Simulation summary

Compound, Space group, Case, Theory, Remark, Result, experiment
half-Heusler HfNiSn, F-43m, -, DFT-PBE, -, C33 238 GPa; C44 73.2 GPa; C66 73.2 GPa, -
C15 HfV2, Fd-3m, -, AM05, -, C33 160 GPa; C44 1.7 GPa; C66 1.7 GPa, "C44 17 GPa (Laves C15, 200 K)"
α-NaSbS₂, -, -, hybrid DFT (HSE06), -, formation energy per atom -0.73 eV atom⁻¹, -
sulvanite VCu₃S₄, #215, -, r2SCAN+D3, the highest of several, wavenumber of the LO mode at the zone centre 461 cm^-1, -
CdCeCsSe₃, #63, -, vdW-DF3-opt2, -, spin magnetic moment μ_S on the cerium atom 0.99 Bohr magnetons, -
tetragonal WSrO₄, -, at the r²SCAN equilibrium geometry, hybrid DFT (HSE06), -, computed band gap 6.07 eV, -
C15 Zn₂Zr, #227, -, DFT (r2SCAN), -, V/N 16.6 Å3/atom, volume 16.86 Å³/atom (diffraction)
γ-WAg₂O₄, -, -, rVV10, -, computed band gap 1.40 eV, "band gap 3.21 eV (powder, diffuse reflectance)"
CsPbI2Br, Pnma, -, BEEF-vdW, -, V/N 48.8 Å3/atom, "CsPbI2Br (P21/m): volume 48.16 Å³/atom (295 K, diffraction)"
W₂YbKO₈, #15, -, revPBE, -, net magnetization 0.08 μ_B/atom, -
Tb4GaSbS9, Aea2, -, BLYP, 4f levels left out, computed band gap 2.18 eV, band gap 2.44 eV (orthorhombic)
AlNdGe, #109, -, BEEF-vdW, -, V/N 22.5 Å3/atom, -
CuInTe2, I-42d, on the r2SCAN+rVV10 structure, LAK, -, computed band gap 0.69 eV, band gap 1.06 eV
MnLiPO₄, #62, -, r2SCANh, -, formation energy per atom -2.50 eV atom⁻¹, -
monoclinic TaInO₄, -, -, hybrid DFT (HSE06), -, computed band gap 5.34 eV, -
Nb, -, -, r2SCAN+rVV10, -, V/N 17.9 Å3/atom, volume 17.98 Å³/atom (diffraction)